Computed values

cubic TiPbO$_3$ [No. 221]; DFT (PBE) (remark: without LO-TO splitting); highest zone-center phonon 463 cm-1 [expt.: TiPbO3 (tetragonal perovskite, P4mm): highest zone-centre phonon 626.8 cm⁻¹ (ceramic, 300 K, unpolarised Raman)]